First-principles data

orthorhombic TiGa₂Sn₂ (Pmmn, #59)
functional: r2SCAN
mass per unit volume: 6.65 g/cm^3
decomposition energy ΔEd (compound minus competing phases): 78 meV/atom
cohesive energy Ec: 3.59 eV atom⁻¹
N(EF): 0.35 per eV per atom

tetragonal Ta₂Au₂Ge (P4/m, #83)
functional: r2SCAN
mass per unit volume: 15.85 g/cm^3
decomposition energy ΔEd (compound minus competing phases): 73 meV/atom
cohesive energy Ec: 5.50 eV atom⁻¹
N(EF): 0.49 per eV per atom

Cu2FeAlRh2O7 (R3m)
functional: r2SCAN+U+rVV10
remark: the magnetic order is undecided
maximum atomic magnetic moment μ_max: 3.58 μB
magnetic polarization J: 0.00 T

rhombohedral ErRu₃O₉ (R3̄m, #166)
functional: r2SCAN
formation energy per atom: -1.6 eV atom⁻¹

LaTa2NbN6 (I-4m2)
functional: r2SCAN
magnetic moment: 0.0 Bohr magnetons per atom

tetragonal LaGeP₂ (P4/mbm, #127)
functional: r2SCAN+rVV10
magnetic moment: 0.0 Bohr magnetons per atom

Co3Ni4Pt (P4/mmm), double counting: fixed, bands: r2scan, kelvin: 600
functional: r2SCAN+DMFT at 600 K with a fixed double counting
smaller of the magnetic-ion shares of the valence and conduction band edge states in DMFT, taken as 0 when no gap exists or a wide band sets it: 0.00 %

triclinic CaC₂ (P1̄, #2)
functional: DD-r2SCANH
lowest direct band-to-band transition energy minus band gap in DD-r2SCANH: 0.50 eV

tetragonal GdCo₂Ga₂ (I4/mmm, #139), (001)-oriented surface
functional: r2SCAN
surface energy: 1.4 J/m2

orthorhombic CuHfSnO₅ (Cmc2₁, #36)
functional: r2SCAN+rVV10
maximum atomic magnetic moment μ_max: 0.65 μB
magnetic polarization J: 0.00 T
energy by which FM order is favored over the best competing order: -13 meV per magnetic atom

hexagonal Al₃BC₃ (P6₃/mmc, #194)
functional: r2SCAN
atomic volume: 11 Å³ per atom

InTa3N6 (Pbcm)
functional: r2SCAN
mass per unit volume: 9.81 g/cm^3
decomposition energy ΔEd (compound minus competing phases): 285 meV/atom
cohesive energy Ec: 6.25 eV atom⁻¹
N(EF): 0.12 per eV per atom

SrAu5Al2As (Pmma)
functional: r2SCAN
calculated Eg: 0.0 eV

cubic V₃MnFe₂C (Fd3̄m, #227)
functional: PBEsol
mass per unit volume: 7.36 g/cm^3
decomposition energy ΔEd (compound minus competing phases): 28 meV/atom
N(EF): 0.84 per eV per atom

Fe3CoN (Pm-3m)
functional: r2SCAN
atomic volume: 11 Å³ per atom

triclinic La₂WO₅(O₂) (P1̄, #2)
functional: r2SCAN+rVV10
atomic volume: 13 Å³ per atom

VSi (P213)
functional: r2SCAN
G-modulus: 85 GPa
elastic modulus: 221 GPa

tetragonal ThVO₄ (I4₁/amd, #141)
functional: r2SCANh
calculated minimum direct energy gap: 1.75 eV
mass per unit volume: 6.61 g/cm^3
decomposition energy ΔEd (compound minus competing phases): 28 meV/atom

rhombohedral PdCrSe₃ (R3̄, #148)
functional: r2SCAN+rVV10
magnetic moment: 0.0 Bohr magnetons per atom

hexagonal VCrCo₂Si₂ (P6̄2m, #189), (112̄2)-oriented surface
functional: r2SCAN
surface energy: 2.2 J/m2

tetragonal Hg₂SnGeAs₄ (I4̄, #82)
functional: r2SCAN+rVV10
bulk elastic modulus: 61 GPa

orthorhombic LiAlH₄ (Pbcn, #60)
functional: r2SCAN
atomic volume: 8 Å³ per atom
experimental value: LiAlH4 (P21/c): volume 11.47 Å³/atom (diffraction)

Cd4AlPTe4 (P-421m)
functional: r2SCAN+rVV10
magnetic moment: 0.0 Bohr magnetons per atom

ZnNiZrO5 (P2/c)
functional: r2SCAN+U
magnetic moment: 0.0 Bohr magnetons per atom

rhombohedral MnPdCl₆ (R3̄, #148)
functional: HSE06
calculated minimum direct energy gap: 1.96 eV
mass per unit volume: 3.46 g/cm^3
decomposition energy ΔEd (compound minus competing phases): 114 meV/atom

Al2O3 (P-1)
functional: r2SCAN
formation energy per atom: -3.3 eV atom⁻¹
experimental value: Al2O3 (phase not stated): formation enthalpy -1676 kJ/mol (298.15 K)

triclinic SrSc₂SiO₆ (P1̄, #2)
functional: r2SCAN
mass per unit volume: 3.61 g/cm^3
decomposition energy ΔEd (compound minus competing phases): 152 meV/atom
cohesive energy Ec: 6.57 eV atom⁻¹

orthorhombic CaSeO₄ (Cmcm, #63)
functional: r2SCAN
formation energy per atom: -1.8 eV atom⁻¹
experimental value: CaSeO4 (phase not stated): formation enthalpy -1112.1 kJ/mol (powder, 298 K, solution calorimetry)

monoclinic Sc₃AsSe₆ (Cm, #8)
functional: r2SCAN+rVV10
mass per unit volume: 4.63 g/cm^3
decomposition energy ΔEd (compound minus competing phases): 108 meV/atom
cohesive energy Ec: 4.60 eV atom⁻¹

tetragonal Nb₄Fe₄BeAl₁₅ (P4̄m2, #115)
functional: r2SCAN
calculated Eg: 0.0 eV

orthorhombic B₄C (Cmc2₁, #36), (130)-oriented surface
functional: r2SCAN
surface energy: 3.2 J/m2

Cu2RuS3 (Cc)
functional: r2SCAN+rVV10
calculated Eg: 0.0 eV